{"compound": "Hg₂Zn₄S₃Se₃", "space_group": "P3m1, No. 156", "system": "under uniaxial strain of -2% in the [0001] direction", "method": "r²SCAN", "lowest zone-center optical phonon frequency (negative if imaginary) [cm-1]": 18.99}
{"compound": "barium triselenide", "space_group": "P4̄2₁m, No. 113", "method": "LDA", "calculated band-gap energy [eV]": 0.91, "experiment": "band gap 1.6 eV (powder, optical absorption edge)"}
{"compound": "Sr₂CoZnO₂Se₂", "space_group": "P3m1, No. 156", "method": "SevenNet-0 (machine-learned potential)", "remark": "not the ground state", "lowest zone-center optical phonon frequency (negative if imaginary) [cm-1]": 46.68}
{"compound": "Ba₃ZnO", "space_group": "Pm3̄m, No. 221", "system": "cell parameters taken from Ca₃ZnO", "method": "GGA-PBEsol", "calculated band-gap energy [eV]": 0.00}